formula; symmetry; method; cell volume per atom [Å³/atom]; experiment
orthorhombic W2MoSi6; Immm, no. 71; SevenNet-0 (machine-learned potential); 13.7; -
NaCl-type tin arsenide; -; GGA-PBEsol; 23.4; -
rhombohedral Cu3TaSe3S; R3m, no. 160; PET-OMat-S+D3(BJ) (machine-learned potential); 21.1; -
cubic STO; -; GGA-PBE; 12.3; volume 11.91 Å³/atom (diffraction)
monoclinic AlInGa2Sb2As2; Pm, no. 6; GGA-PBEsol; 27.0; -
orthorhombic ZnCu2O3; Pmmn, no. 59; MACE-MPA-0 (machine-learned potential); 10.8; -
CdZn4S4Se; Cm; PET-MAD-S 1.6 (machine-learned potential); 21.3; -
tetragonal germanium monoxide; P4/nmm, no. 129; r2SCAN+rVV10; 13.6; -
monoclinic aluminium chloride; C2/m, no. 12; LDA; 20.9; volume 22.09 Å³/atom (diffraction)
tetragonal SrMgSnZrO6; I-4, no. 82; r²SCAN; 12.7; -
GaAlB2N4; P3m1; MACE-MPA-0 (machine-learned potential); 8.5; -
orthorhombic ordered Sn0.5Si0.5O2; Cmmm, no. 65; GGA-PBEsol; 9.9; -
cubic CaZn3F8; Pm-3m, no. 221; SevenNet-0 (machine-learned potential); 11.6; -
monoclinic ordered Al0.5In0.5N; Cm, no. 8; MACE-MPA-0 (machine-learned potential); 13.0; -
anatase HfO2; I41/amd; GGA-PBEsol; 13.8; HfO2 (P21/c): volume 11.53 Å³/atom (diffraction)
Sb8SeS11; Pm; MACE-MPA-0+D3(BJ) (machine-learned potential); 24.3; -
Al2B2As3Sb; Cm; SevenNet-l3i5 (machine-learned potential); 19.5; -
monoclinic TiMoN2O2; C2/m, no. 12; MACE-MPA-0 (machine-learned potential); 13.3; -
cubic perovskite BTO; -; GGA-PBE; 13.0; volume 12.86 Å³/atom (diffraction)
monoclinic Sn2GeSiO8; P2/m, no. 10; rigid-ion Morse (force field); 10.4; -
CsCl; Pm-3m; LDA; 31.4; volume 35.04 Å³/atom (diffraction)
rocksalt sodium fluoride; Fm-3m, no. 225; SevenNet-l3i5 (machine-learned potential); 13.0; volume 12.49 Å³/atom (341 K, diffraction)
2H-gallium arsenide; -; r²SCAN; 22.7; GaAs (F-43m): volume 22.59 Å³/atom (diffraction)
Ag3Au; P-3m1; LDA; 16.1; -
monoclinic lanthanum lutetium oxide; P21/m, no. 11; MACE-MPA-0 (machine-learned potential); 14.6; -
tetragonal La2Sb; I4/mmm, no. 139; GGA-PBE; 33.1; volume 32.32 Å³/atom (diffraction)
Sr4Sb4BiP3; I4mm; MACE-MPA-0 (machine-learned potential); 31.4; -
MgHgI4; P21/m; PBE+D3(BJ); 39.7; -
trigonal Sn5GeC6; P31m, no. 157; GGA-PBEsol; 15.2; -
monoclinic WMoS3Se; Cm, no. 8; PBE+D3(BJ); 17.9; -
tetragonal Li4Na2HgPb; P4/mmm, no. 123; r²SCAN; 20.7; -
cubic rubidium auride; Pm-3m, no. 221; vdW-DF-C09; 31.3; volume 34.64 Å³/atom (diffraction)